NbAg in P4/mmm, tetragonal by LDA -> V/N 16.4 Å^3/atom
SiC in P3m1, trigonal, (11-20) biaxial strain, ε = -2% by PBEsol -> V/N 10.0 Å^3/atom; vs experiment: unstrained SiC (51-layer polytype, R3m): volume = 10.34 Å³/atom (diffraction)
Y₃Ta₂N₅O₂ in I4/mmm, tetragonal, at 15 GPa by HSE06 -> V/N 12.4 Å^3/atom
Mg₂AuInS₄ in Pmm2, orthorhombic by AM05 -> V/N 23.9 Å^3/atom
Na₃Ba₃As₂Bi in P-62m, hexagonal, at 4.5 GPa by PBEsol -> V/N 28.0 Å^3/atom
MgVF₆ in R-3, rhombohedral by r2SCAN -> V/N 12.3 Å^3/atom
Na₄AuI₅ in R-3m, rhombohedral by PBEsol -> V/N 31.3 Å^3/atom
ilmenite MgTiO₃, ordering with R-3 symmetry, 25% of pairs unlike by PBEsol -> V/N 10.2 Å^3/atom; vs experiment: MgTiO3 (R-3): volume = 10.26 Å³/atom (diffraction)
CH4N2Se in P4/nmm, at 1 GPa by MACE-MPA-0+D3(BJ) (machine-learned potential) (remark: doubtful: it relaxed to a cell whose proportions differ from the given one's by over 8%) -> V/N 11.4 Å^3/atom
Hf9Ta2NbO3 in P-3m1, -0.75% uniaxial strain along [0001] by r2SCAN -> V/N 17.3 Å^3/atom
TaAu₆Ag in C2/m, monoclinic by SevenNet-l3i5 (machine-learned potential) -> V/N 17.9 Å^3/atom
YIn₂As₃ in I4/mmm, tetragonal by r2SCAN -> V/N 23.8 Å^3/atom